First-principles data

trigonal HfNb₂CN₂ (P3̄m1, no. 164); PW91; theoretical E_gap 0.0 eV
tetragonal strontium tungstate; DFT-PBEsol; c44 30.97 GPa; highest phonon frequency at q = 0 for the cell used in the calculation 912.1 cm-1; ν (Hill average) 0.307; longitudinal sound speed in the polycrystalline material 4.218 km s⁻¹; speed of sound (shear waves, polycrystal) 2.227 km s⁻¹; θ_D from the mean sound velocity 304.1 K
NbWCo6 (P-6m2); PET-OMat-S (machine-learned potential); volume per atom 12 Å^3/atom
CuAu-ordered GaAlAs2 (P-4m2); DFT-PBEsol; min. optical phonon freq. at Γ (imag. as negative) 83.35 cm-1; orientation-averaged phonon thermal conductivity at 300 K 35.90 W/m·K; κ_ph(300 K) perpendicular to the c axis 37.68 W/m·K; c-axis phonon thermal conductivity κ_ph at T = 300 K 32.35 W/m·K; directionally averaged lattice thermal conductivity at 300 K without isotope scattering 36.39 W/m·K [experimental value: Al0.5Ga0.5As (alloy, F-43m): thermal conductivity 11 W/(m K) (alloy)]
cubic HfIr₃ (Pm3̄m, no. 221), +2.4% biaxial strain in the (001) plane, other dimensions held; DFT-PBE; near-Fermi-level density of states (DOS, window half-width ≈ 0.2 eV) 0.726 states/eV per atom; Fermi velocity averaged over the Fermi surface 4.794 10⁵ m/s
hcp Ru (P63/mmc), at 6 GPa; EAM (force field) (remark: without LO-TO splitting); ω_max(Γ) 311 cm-1
tetragonal PtRhCu₂ (I4̄m2, no. 119); DFT-PBEsol; in-plane Drude plasma frequency 4.257 eV; ħω_p,c 3.459 eV; directionally averaged resistivity–mean free path product 9.524 10⁻¹⁶ Ω m²; basal-plane resistivity scaling figure of merit (ρ_0λ) 8.570 10⁻¹⁶ Ω m²; out-of-plane (c-axis) ρλ product 12.25 10⁻¹⁶ Ω m²; ν (Hill average) 0.359
hexagonal LuCdGe (P6₃mc, no. 186); MACE-MPA-0 (machine-learned potential) (remark: doubtful: it relaxed to a cell whose proportions differ from the given one's by over 8%); ΔE_f -0.4 eV per atom
cubic HfPt₂Sn (Fm3̄m, no. 225); DFT-r2SCAN; density 15.86 g/cm^3; mean nearest-neighbour distance 2.859 Å; lattice parameter along the a axis 6.602 Å; mean distance between the platinum site and the 8 closest atoms 2.859 Å
cubic ordered Cs₀.₂₅Na₀.₇₅Cl (Pm3̄m, no. 221); DFT (LDA); average electron effective mass 0.41 mₑ
ZnSe (zinc selenide), -2.4% uniaxial strain along [001]; DFT-PBEsol (remark: without LO-TO splitting); ω_max(Γ) 214 cm-1 [experimental value: unstrained ZnSe (zinc blende, F-43m): highest zone-centre phonon 205 cm⁻¹ (powder, 300 K, Raman scattering)]
cubic AuIn₂ (Fm3̄m, no. 225); DFT-PBEsol; volume per atom 23 Å^3/atom [experimental value: volume 22.91 Å³/atom (diffraction)]
LiF (lithium fluoride), +1.5% uniaxial strain along [001]; DFT-r2SCAN; hole conductivity effective mass (directional harmonic mean) 2.265 mₑ; E(ε) − E(0) 0.491 meV atom⁻¹; longitudinal stress in uniaxial tension (+) or compression (−) 1.720 GPa
NaNCO (R3m); DFT-PBEsol (remark: without LO-TO splitting); ω_max(Γ) 2282 cm-1
NaSbF6 (Fm-3m), at 3 GPa; DFT-PBEsol; theoretical E_gap 5.1 eV
Ca2N (R-3m); WC; near-Fermi-level density of states (DOS, window half-width ≈ 0.2 eV) 0.271 states/eV per atom; Fermi velocity averaged over the Fermi surface 5.092 10⁵ m/s; ħω_p (directional average) 2.771 eV; in-plane Drude plasma frequency 3.334 eV; ħω_p,c 0.889 eV; directionally averaged resistivity–mean free path product 32.46 10⁻¹⁶ Ω m² [experimental value: plasma energy 2.78 eV (Drude-Lorentz fit to reflectivity)]
SrGaSnH (P3m1), +1.5% uniaxial strain along [0001]; DFT-r2SCAN; lattice parameter along the a axis 4.441 Å; lattice constant c 5.241 Å; density 5.140 g/cm^3; mean nearest-neighbour distance 2.178 Å; minimum distance from Sr to its nearest neighbors 2.592 Å; longest Sr bond length in the first coordination shell 2.592 Å [experimental value: unstrained SrGaSnH (P3m1): a = 4.483, c = 5.191 Å (diffraction)]
tetragonal ordered In₀.₅Al₀.₅P (P4̄m2, no. 115), -1.6% uniaxial strain along [110]; DFT-PBEsol; mean strain normal to the load axis 0.574 %
rhombohedral NaInSe₂ (R3̄m, no. 166), +2.4% biaxial strain in the (0001) plane; PBE+rVV10L; E(ε) − E(0) 7.897 meV atom⁻¹; average of the two in-plane principal stresses (tension taken as positive) 2.113 GPa
L12 Ni3Ge (Pm-3m), at 12 GPa; DFT-PBE; min. optical phonon freq. at Γ (imag. as negative) 182.9 cm-1
tetragonal TiPd₂ (I4/mmm, no. 139); DFT-PBEsol (remark: doubtful: the cell is unstable against strain in DFT); c11 183.9 GPa; c12 223.9 GPa; c13 150.0 GPa; c33 257.1 GPa; c44 78.42 GPa
hawleyite (cadmium sulfide); DFT (LDA); hole conductivity effective mass (directional harmonic mean) 0.278 mₑ [experimental value: CdS (P63mc): hole mass 0.8 m_e (300 K)]
rocksalt lanthanum phosphide (Fm3̄m, no. 225), at 2 GPa; DFT-PBEsol; near-Fermi-level density of states (DOS, window half-width ≈ 0.2 eV) 0.138 states/eV per atom; Hill shear modulus 47.99 GPa; Hill-averaged Young's modulus 121.3 GPa; c11 200.3 GPa; c12 28.30 GPa; c44 31.79 GPa
cubic mercury telluride (F4̄3m, no. 216), at 6 GPa; SCAN; volume per atom 31 Å^3/atom [experimental value: HgTe (F-43m) at ambient pressure: volume 33.50 Å³/atom (diffraction)]
trigonal RuAl (ruthenium aluminide) (P3m1, no. 156), on the lattice of AgAl; DFT-r2SCAN; basal-plane resistivity scaling figure of merit (ρ_0λ) 11.66 10⁻¹⁶ Ω m²; out-of-plane (c-axis) ρλ product 26.39 10⁻¹⁶ Ω m²
rocksalt calcium selenide (Fm3̄m, no. 225), +0.75% uniaxial strain along [001]; GLLB-SC (remark: doubtful); average electron effective mass 0.40 mₑ
wurtzite ZnS (P63mc), +3% biaxial strain in the (0001) plane; PET-OMat-S+D3(BJ) (machine-learned potential); E(ε) − E(0) 15.61 meV atom⁻¹; average of the two in-plane principal stresses (tension taken as positive) 4.187 GPa
tetragonal Sc₂InN₃ (I4/mmm, no. 139), +0.75% biaxial strain in the (001) plane; DFT-PBEsol (remark: doubtful); average electron effective mass 0.29 mₑ
GaAl2P3 (I-4m2), +1.6% uniaxial strain along [001]; GW (G0W0@PBE) (remark: doubtful: the k-mesh, or the interpolation on it, may be too coarse); theoretical minimum direct band gap 2.686 eV
antifluorite lithium telluride; vdW-DF; average electron effective mass 0.27 mₑ
beta-brass (CuZn) (Pm-3m); RPBE; volume per atom 14 Å^3/atom [experimental value: volume 12.77 Å³/atom (diffraction)]
trigonal BaAlGeH (P3m1, no. 156), +1% biaxial strain in the (0001) plane; DFT-PBEsol; theoretical minimum direct band gap 1.116 eV